Simulation summary

formula; symmetry; system; functional; result; measured
UB2; P6/mmm; -; revTPSS; U spin moment 0.00 μB; -
C40 Si2Ta; -; -; PBE; unit cell dimension a 4.806 Å; a = 4.78, c = 6.56 Å (C40)
rock-salt SrO; Fm-3m; -; RPBE; static εr 23.6; static permittivity 13.3 (273 K, at 2 MHz)
ClOV; Pmmn, No. 59; structure optimized with r2SCAN+rVV10+U; G₀W₀@r2SCAN; calculated energy gap 2.19 eV; optical gap 2.1 eV (roughly, at an unstated temperature, by optical absorption, on thin flakes)
AgI3O9Pd; P-1, No. 2; based on the r2SCAN crystal structure; mBJ; calculated minimum direct band gap 2.15 eV; -
alpha-Hg3K2S8Sn2; -; -; vdW-DF-cx; calculated minimum direct band gap 1.84 eV; -
orthorhombic B3Ni4; -; -; r2SCAN0; "unit cell dimension a 11.768 Å; lattice parameter b 2.948 Å; lattice parameter c 6.455 Å"; a = 11.954, b = 2.982, c = 6.568 Å (diffraction, on the paper's own axes)
rock-salt CeN; -; -; AM05; unit cell dimension a 4.990 Å; a = 5.02 Å (NaCl type)